| compound | space group | case | theory | remark | result | expt. |
|---|---|---|---|---|---|---|
| TaVH(010) | Cm | 4.8 Å thick | DFT-PBEsol | - | density of states within about 0.2 eV of the Fermi level 1.034 states/eV per atom | - |
| FeSe | P4/nmm | - | rev-vdW-DF2 | doubtful | lattice constant a 3.642 Å; lattice constant c 5.471 Å; density 6.169 g/cm³; mean distance to the nearest neighbour 2.300 Å; mean spacing of the layers 5.471 Å | a = 3.76, c = 5.482 Å (tetragonal P4/nmm, polycrystal, 70 K, neutron powder diffraction), density = 6.7 g/cm³ (300 K) |
| InN | - | (110)-cut slab, thickness t ≈ 11 Å | PBE0@PBE | - | theoretical band gap 1.4 eV | - |
| V2W3 | C2/m | - | optB88-vdW | doubtful: it includes the strain energy of another functional's geometry | formation energy -0.1 eV/atom | - |
| Ni3Fe | I4/mmm | - | DFT-PBE | - | density of states within about 0.2 eV of the Fermi level 1.013 states/eV per atom; mean Fermi velocity 2.383 10⁵ m/s; spin polarisation near the Fermi level -68.25 %; largest spin moment on one atom 2.839 μB | Ni3Fe (Cu3Au type, Pm-3m): ordered moment = 2.97 μB (for Fe, ordered, neutron diffraction) |
| Al12P9SbAs2 | Cm | - | DFT-r2SCAN | - | hole mass (harmonic mean over directions) 0.349 m_e; energy of mixing from Al4P3As and Al4P3Sb in the R3m structure -0.755 meV/atom | - |
| ordered CoBr0.5Cl2.5 | Amm2 | - | rev-vdW-DF2 | - | hole mass (harmonic mean over directions) 5.497 m_e; energy of mixing from CoCl3 and CoBr3 in the P63/mcm structure 0.039 meV/atom | - |
| LaCeO2Te | I4mm | - | MACE-MPA-0 (machine-learned potential) | - | lowest optical phonon at the zone centre (negative if imaginary) 69.73 cm⁻¹ | - |
| AlInSb2 | P-4m2 | - | PBE+D4 | - | shear modulus (Hill average) 24.30 GPa; Young's modulus (Hill average) 62.49 GPa; energy of mixing from InSb and AlSb in the F-43m structure 8.201 meV/atom; Poisson's ratio (Hill average) 0.286; longitudinal speed of sound in a polycrystal 4.015 km/s; transverse speed of sound in a polycrystal 2.199 km/s | - |
| ScHf2ZrN | Cmcm | - | PET-OMat-S (machine-learned potential) | - | bulk modulus 109 GPa | - |
| Cu2NiO4 | Imma | - | DFT-PBE | - | volume 10 Å³/atom | - |
| CV2 | - | (10-10)-cut slab, thickness ≈ 10 Å, Nb substituted for the outermost V | DFT-PBE | - | theoretical band gap 0.0 eV | - |
| Au | - | - | DFT-PBEsol | - | lattice constant a 4.076 Å | a = 4.079 Å (fcc, 298 K, X-ray diffraction) |
| Sr2ZrTiO6(100) | I4/m | 5.6 Å thick | r2SCAN+D3(BJ)-ATM | - | ionization potential 5.7 eV | - |
| CuCl | P42/ncm | - | PBE+D3(BJ) | - | volume 21 Å³/atom | CuCl (P63mc): volume = 21.25 Å³/atom (diffraction) |
| AlSc2N3(001) | Immm | 9.2 Å thick | revPBE | - | electron affinity 1.8 eV | - |